First-principles data

When HfZrGe [P4/nmm, #129] is calculated with DFT-PBEsol, the lowest Γ-point phonon frequency excluding acoustic modes (imaginary reported as negative) is 86.34 cm-1, the phonon contribution to the basal-plane electrical resistivity at 300 K is 29.05 μΩ cm, the c-axis ρ_e-ph at 300 K is 36.01 μΩ cm, the electron-phonon coupling parameter is 0.438 and the electron mean free path (EMFP) at 300 K is 5.383 nm.
When trilithium phosphide [Pm-3n, #223] is calculated with DFT-PBEsol (remark: doubtful), the volume per atom is 13 Å3/atom. When Li3P (P63/mmc) is measured, the volume is 14.63 Å³/atom (167 K, diffraction).